{"formula": "PdZnAl6", "sg": "Pmmm", "case": "-3% uniaxial strain along [100]", "xc": "PET-MAD-S 1.6 (machine-learned potential)", "strain energy [meV per atom]": 4.432, "longitudinal stress in uniaxial tension (+) or compression (−) [GPa]": -3.391}
{"formula": "Cu6FeGeS8", "sg": "F-43m", "xc": "SCAN", "total magnetic moment per atom [μB/atom]": 0.15}
{"formula": "Fe4PtNi5", "sg": "P2/m", "xc": "GGA-PBE", "near-Fermi-level density of states (DOS, window half-width ≈ 0.2 eV) [states/eV per atom]": 0.743, "spin polarization around the Fermi energy [%]": -46.08, "maximum spin magnetic moment on a single atom [μ_B]": 2.716}
{"formula": "hawleyite (CdS)", "xc": "r²SCAN", "structural energy difference relative to the P63mc form [meV per atom]": 1.16}
{"formula": "CaAgGaSb2", "sg": "P3m1", "case": "+1% biaxial strain in the (10-10) plane", "xc": "SCAN", "near-Fermi-level density of states (DOS, window half-width ≈ 0.2 eV) [states/eV per atom]": 0.270}
{"formula": "cubic perovskite KCdF3", "xc": "GGA-PBE", "volume [Å³/atom]": 17.8, "experimental value": "KCdF3 (Pnma): volume 16.13 Å³/atom (diffraction)"}
{"formula": "Bi5SbS9", "case": "nanosheet, +1% biaxial strain in its plane", "xc": "GGA-PBEsol", "strain energy [meV per atom]": 1.481, "mean in-plane stress (σ_xx + σ_yy)/2 (negative in compression) [N/m]": 0.904}
{"formula": "Cd3MnAs2I2", "sg": "P3m1", "case": "+1% uniaxial strain along [1-100]", "xc": "GGA-PBEsol", "maximum spin magnetic moment on a single atom [μ_B]": 4.205, "strain energy [meV per atom]": 0.374, "longitudinal stress in uniaxial tension (+) or compression (−) [GPa]": 0.369}
{"formula": "NiIn2SnO6", "sg": "P-6m2", "case": "+3.6% biaxial strain in the (0001) plane, other dimensions held", "xc": "GGA-PBEsol", "avg. NN distance r_NN [Å]": 2.035, "shortest bond length from In to its first coordination sphere [Å]": 2.208, "longest In–X distance (X = first-shell neighbor) [Å]": 2.546}
{"formula": "GaSb", "sg": "Pa-3", "xc": "LDA", "remark": "doubtful: it includes the strain energy of another functional's geometry", "structural energy difference relative to the P4/nmm form [meV per atom]": -196.9}
{"formula": "Al3SbAs2", "sg": "P3m1", "xc": "GGA-PBEsol", "volume [Å³/atom]": 25.0}
{"formula": "Ge2ZrTiO8", "sg": "P2", "case": "-1.5% biaxial strain in the (001) plane", "xc": "r²SCAN", "remark": "doubtful", "reciprocal of the direction-averaged inverse hole effective mass [m0]": 3.534}
{"formula": "YInSc2O6", "sg": "R32", "xc": "GGA-PBEsol", "reciprocal of the direction-averaged inverse hole effective mass [m0]": 0.703}
{"formula": "TiNbSi2", "sg": "Pmm2", "xc": "r2SCAN+rVV10", "near-Fermi-level density of states (DOS, window half-width ≈ 0.2 eV) [states/eV per atom]": 0.521, "mean magnitude of the group velocity on the Fermi surface [10⁵ m/s]": 5.065}
{"formula": "Lu2SbBi", "sg": "R-3m", "xc": "WC", "near-Fermi-level density of states (DOS, window half-width ≈ 0.2 eV) [states/eV per atom]": 0.158, "mean magnitude of the group velocity on the Fermi surface [10⁵ m/s]": 7.603}
{"formula": "BaCaMn2Bi4", "sg": "P4mm", "case": "+2% biaxial strain in the (100) plane, other dimensions held", "xc": "GGA-PBE", "remark": "not the ground state", "spin polarization around the Fermi energy [%]": -18.96, "maximum spin magnetic moment on a single atom [μ_B]": 3.909}